Calculated properties

Task: estimate the RPBE result for rhombohedral Al2PAs in R3m, No. 160 ([11-20] axis strained uniaxially by -0.75%).
Answer: computed direct gap E_g,dir 2.162 eV

Task: estimate the GW (G0W0@PBE) result for tetragonal TiZrBa2O6 in P4/mmm, No. 123.
Answer: computed direct gap E_g,dir 3.353 eV

Experimentally, MgZnO2 (alloy, P63mc) has a band gap of 4.5 eV (film).
Task: estimate the PBE+D3(BJ)+U result for MgZnO2 in Pmc21 (+2% uniaxial strain along [100], other dimensions held).
Answer: computed direct gap E_g,dir 2.507 eV

Q: What does TPSS give for Cd3S2Se in Cm (-1.5% biaxial strain in the (100) plane)?
A: The computed direct gap E_g,dir is 1.097 eV.

Task: estimate the HSE06@PBE result for cubic ZrSnCa2O6 in Fm-3m, No. 225 (at the lattice parameters of Pb2SnZrO6).
Answer: computed direct gap E_g,dir 5.126 eV

In experiments on unstrained Ag2O (Pn-3m), the band gap is 1.46 eV.
Task: estimate the r2SCAN result for cuprite-type Ag2O ([110] axis strained uniaxially by +1.6%).
Answer: computed direct gap E_g,dir 0.182 eV

Q: What does PBE give for InAlO3 in R32 (-1.2% biaxial strain in the (10-10) plane)?
A: The computed direct gap E_g,dir is 2.699 eV.

Q: What does PBE give for orthorhombic AlGa2PAs2 in Imm2, No. 44 ((001) biaxial strain, ε_∥ = +1%, ε_⊥ = 0)?
A: The computed direct gap E_g,dir is 0.942 eV.

Task: estimate the HSE06 result for orthorhombic GeSiO4 in Cmmm, No. 65 ([010] axis strained uniaxially by +2%).
Answer: computed direct gap E_g,dir 4.492 eV

Experimentally, SnPbO3 (Fd-3m) at ambient pressure has a band gap of 2.8 eV (powder, UV-vis diffuse reflectance).
Task: estimate the HSE06@PBE result for cubic perovskite SnPbO3 in Pm-3m, No. 221 (at 8 GPa).
Answer: computed direct gap E_g,dir 4.130 eV

Task: estimate the r2SCAN result for rhombohedral ZrAl2BaO6 in R32, No. 155 (at 4 GPa).
Answer: computed direct gap E_g,dir 3.565 eV

Task: estimate the HSE06 result for tetragonal SnGeC6 in P-42m, No. 111.
Answer: computed direct gap E_g,dir 1.829 eV